Computed values

According to r²SCAN, BaBi2Zn2 (I4/mmm) has a net moment of 0.00 μB/atom.
According to r²SCAN, MgThTl (P-62m) has a net moment of 0.28 μB/atom.
At the r2SCAN+rVV10 level, wurtzite cadmium telluride (P63mc) shows a net moment of 0.00 μB/atom.
According to r²SCAN, AsHSr (Cmcm) has a net moment of 0.00 μB/atom.
At the r²SCAN level, sodium magnesium hydride (Pm-3m) shows a net moment of 0.00 μB/atom.
According to r2SCAN+rVV10, CuBS2 (I-42d) has a net moment of 0.00 μB/atom.
At the r²SCAN level, IrScSn4 (P4/nbm) shows a net moment of 0.00 μB/atom.
At the r²SCAN level, GdF3 (Fm-3m) (remark: the magnetic order is undecided) shows a net moment of 1.75 μB/atom. Experiment gives GdF3 (Pnma) a saturation moment per atom of 1.75 μB (powder, 2 K, VSM magnetometry).